Simulation summary

H2O [P42nm] by MACE-MPA-0+D3(BJ) (machine-learned potential) => volume 6.7 Å³/atom; vs measured: H2O (R-3): volume 8.32 Å³/atom (diffraction)
Mo4S5SeTe2 [P3m1], external pressure of 2 GPa by rev-vdW-DF2 => volume 19.4 Å³/atom
In4AlP2Sb3 [Imm2], (001) in-plane biaxial strain of +1% by MACE-MPA-0 (machine-learned potential) => volume 30.7 Å³/atom
Sn2S3Se [P3m1] by PBE+D3(BJ) (remark: doubtful: it relaxed to a cell whose proportions differ from the given one's by over 8%) => volume 22.3 Å³/atom
CdHg2ZnS4 [Amm2], (100) in-plane biaxial strain of +1.5% by PET-OMAD-S+D3(BJ) (machine-learned potential) => volume 23.1 Å³/atom
PbIn2ZrO6 [R32], external pressure of 3 GPa by PET-OMat-S (machine-learned potential) => volume 13.7 Å³/atom
Cd2SnZnO4 [Pm], (001) in-plane biaxial strain of +2.4% by PBE+D3(BJ) => volume 15.3 Å³/atom
InBN2 [P-6m2] by optB86b-vdW => volume 14.3 Å³/atom
HfTaNb2N4 [P2/m], external pressure of 2.5 GPa by GGA-PBE => volume 10.9 Å³/atom
rock-salt TiN [Fm-3m] by revTPSS => volume 9.5 Å³/atom; vs measured: volume 9.49 Å³/atom (diffraction)
CuGaO2 [P3m1] by r²SCAN+D4 => volume 11.8 Å³/atom; vs measured: CuGaO2 (R-3m): volume 11.32 Å³/atom (diffraction)
NbMoS4 [P-6m2], at 0.5 GPa by rev-vdW-DF2 => volume 18.4 Å³/atom